Computed values

With r2SCAN-L, we obtain for Ir4InSe8 (I-4m2) an electronic density of states near the Fermi level (within about 0.4 eV) of 0.531 states/eV per atom.

With DFT-PBEsol, we obtain for CrRu2 (Pnma) an electronic density of states near the Fermi level (within about 0.4 eV) of 0.861 states/eV per atom.

With r2SCAN+rVV10, we obtain for Mg3Cd5Te8 (Pm) a theoretical width of the largest electronic gap close to EF of 1.638 eV and a theoretical gap between the highest occupied and lowest unoccupied levels of 1.638 eV.

Calculations on the neutral H interstitial in Ta4CN (C2/m) (36 atoms per supercell, pure elements as reference) with SG4 (remark: doubtful: it includes the strain energy of another functional's geometry) yield a formation energy E_f of -0.01 eV.

With hybrid DFT (HSE06), we obtain for beta-Al2TiO5 (Cmcm) a cell parameter a of 3.586 Å, a b lattice parameter of 9.334 Å and a c-axis lattice parameter of 9.655 Å. As measured, it has a = 3.6 Å (pseudobrookite, Cmcm setting, single-crystal X-ray diffraction, on the paper's own axes).

Calculations on As at the Se position (site 3 of 3) in Ta2Se3Te (P-6m2) (on 1 of 18 sublattice sites) with SOGGA (remark: doubtful: it includes the strain energy of another functional's geometry) yield a substitutional energy of 1.71 eV.

Calculations on I at the Se position (site 2 of 4) in InGa3Se4 (Pmm2) (on 1 of 16 sublattice sites) with r2SCAN+D3(BJ) yield a substitutional energy of 1.53 eV.

With DFT-PBEsol, we obtain for Sb at the Pd position in L12 PdCu3 (on 1 of 8 sublattice sites) an electronic density of states near the Fermi level (within about 0.4 eV) of 0.309 states/eV per atom.

With DFT-PBEsol, we obtain for La at the Sc position in LuScO3 (P63/mmc) (on 1 of 6 sublattice sites) (remark: doubtful: two programs disagree under PBEsol) a substitutional energy of 1.69 eV.

Calculations on a neutral Ta vacancy in Hf2TaS2Se4 (P3m1) (36-atom cell) with r2SCAN+D3(BJ) yield an electronic density of states near the Fermi level (within about 0.4 eV) of 0.174 states/eV per atom.

Calculations on a TiNbO4(110) slab (I41md) (7.1 Å thick film) with hybrid DFT (HSE06) (remark: doubtful: it includes the strain energy of another functional's geometry) yield a surface formation energy of 0.57 J/m2.

With DFT-PBEsol, we obtain for a NaLiZnTe2(11-20) slab (P3m1) (13.3 Å thick film) an ionization energy of 4.83 eV.

With hybrid DFT (HSE06), we obtain for a neutral Cl vacancy (site 2 of 7) in TlBi2Cl7 (P-1) (40 atoms per supercell, pure elements as reference) (remark: doubtful: it includes the strain energy of another functional's geometry) a formation energy E_f of 2.49 eV.

With DFT (r2SCAN), we obtain for sulvanite-type Cu3VSe4 a cell parameter a of 5.584 Å. When it is measured, a = 5.569 Å (sulvanite type).

With TM, we obtain for MnFe3Se4F4 (P3m1) an electronic density of states near the Fermi level (within about 0.4 eV) of 0.741 states/eV per atom, a spin polarization near EF of -18.26 % and a highest spin moment of any atom of 3.711 μB.

With PET-MAD-S 1.6 (machine-learned potential), we obtain for LaScGa2 (P4/mmm) a formation enthalpy of -0.63 eV atom⁻¹.

With r2SCAN+rVV10, we obtain for N at the O position (site 1 of 2) in Na3Ca2TaO6 (Fddd) (on 1 of 12 sublattice sites) a net magnetic moment of the simulation cell (spin only) of 1 μB and a highest spin moment of any atom of 0.692 μB.

Calculations on C at the N position (site 2 of 6) in ScGa5N6 (P3m1) (on 1 of 18 sublattice sites) with hybrid DFT (HSE06) yield a cell parameter a of 3.248 Å, a c-axis lattice parameter of 15.70 Å, an average of the 4 shortest interatomic distances from the doping site of 2.055 Å and a volume change per atom of 0.669 %.

Calculations on a HfAgGe2(101) slab (P4/nmm) (7.1 Å thick film) with DFT (r2SCAN) yield an electronic density of states near the Fermi level (within about 0.2 eV) of 0.381 states/eV per atom.

With SevenNet-0 (machine-learned potential), we obtain for the (101) surface of Mn8Co (I4/mmm) (9.4 Å film) a surface formation energy of 2.33 J/m2.

With DFT-PBEsol, we obtain for WS2O (Cmme) a volume per atom of 22.8 Å³ per atom.

With PBEsol+DMFT, we obtain for VPt3Te8 (P-3m1) a largest screened d-shell local moment in the paramagnetic phase of 2.492 μB and an instantaneous d-shell moment (maximum over sites) of 2.830 μB.

With PET-OMat-S (machine-learned potential), we obtain for Ti3NbCo4 (P4/mmm) a volume per atom of 13.4 Å³ per atom.

With hybrid DFT (HSE06), we obtain for Rb3Na2AuSb2 (R-3m) a theoretical band gap Eg of 1.30 eV.

With hybrid DFT (HSE06), we obtain for Al3Ga5C6 (Pm) a theoretical band gap Eg of 1.55 eV.

With PET-OMat-S (machine-learned potential), we obtain for Ti at the Hf position (site 1 of 2) in Hf4C2AsTe (P-6m2) (on 1 of 16 sublattice sites) a substitutional energy of 0.30 eV.

With DFT (r2SCAN), we obtain for a Cr4AlTe8(001) slab (F-43m) (11.1 Å thick film) a net magnetization of 0.85 μ_B/atom.

With DFT-PBEsol, we obtain for a neutral Pt vacancy (next to 8 Pt and 4 V) in VPt6Pd (P4/mmm) (32-atom cell, from the pure elements) a formation energy E_f of 1.49 eV.

With r2SCAN+SOC, we obtain for a neutral Pt vacancy (site 1 of 2) in CaPt2 (P63/mmc) (36-atom supercell, Pt-rich conditions) (remark: doubtful: it includes the strain energy of another functional's geometry) a formation energy E_f of 1.50 eV.

Calculations on NbPtCuNi3 (R3m) with DFT (LDA) (remark: doubtful: it includes the strain energy of another functional's geometry) yield a formation enthalpy of -0.33 eV atom⁻¹.

With DFT (r2SCAN), we obtain for the (010) surface of B5P2AsSb2 (Imm2) (5.1 Å film) (remark: doubtful: the cells may differ in a second way, such as a distortion that only some of them made, so their differences needn't come from the stated change) a slab thickness d between the centres of the outermost atoms of 4.052 Å.

Calculations on a Zr3Ir(101) slab (I-42m) (12.5 Å thick film) with DFT (r2SCAN) yield a mean nearest-neighbor separation of 2.712 Å, a slab thickness d between the centres of the outermost atoms of 11.58 Å and a shortest nearest-neighbor distance of 2.613 Å.